DFT results

formula & system & observed & method & cell volume per atom [Å³ per atom] \\
\hline
kyanite (Al2O5Si) & ε_[010] = +3%, uniaxial & unstrained Al2O5Si (P-1): volume = 9.13 Å³/atom (diffraction) & rigid-ion Morse (force field) & 9.2 \\